r²SCAN run on Ca2Cu6Ge5 (No. 139) finished: atomic volume = 16.6 Å³ per atom
r²SCAN run on Ag3IrF6 (No. 14) finished: atomic volume = 14.3 Å³ per atom
r²SCAN run on Mg3Pd2AuIn3 (No. 189) finished: atomic volume = 18.7 Å³ per atom
r²SCAN run on Li2ScNpS4 (No. 10) finished: atomic volume = 19.8 Å³ per atom
r²SCAN+rVV10 run on C19H14F3N3 (No. 2) finished: atomic volume = 9.3 Å³ per atom
r²SCAN run on TlInGeF6 (No. 156) finished: atomic volume = 16.1 Å³ per atom
r²SCAN+rVV10 run on C9H12ClN (P-1) finished: atomic volume = 9.5 Å³ per atom; vs experimental value: volume 9.92 Å³/atom (173 K, diffraction)
r²SCAN run on Sr6InRu2O12 (No. 12) finished: atomic volume = 14.3 Å³ per atom
r²SCAN run on Y5Ga2Si2 (No. 64) finished: atomic volume = 24.1 Å³ per atom
r²SCAN run on cubic potassium hexahydridosilicate finished: atomic volume = 13.0 Å³ per atom
r²SCAN run on CaZnSiO4 (No. 63) finished: atomic volume = 12.0 Å³ per atom
r²SCAN run on La6Co13Tl (I4/mcm) finished: atomic volume = 19.1 Å³ per atom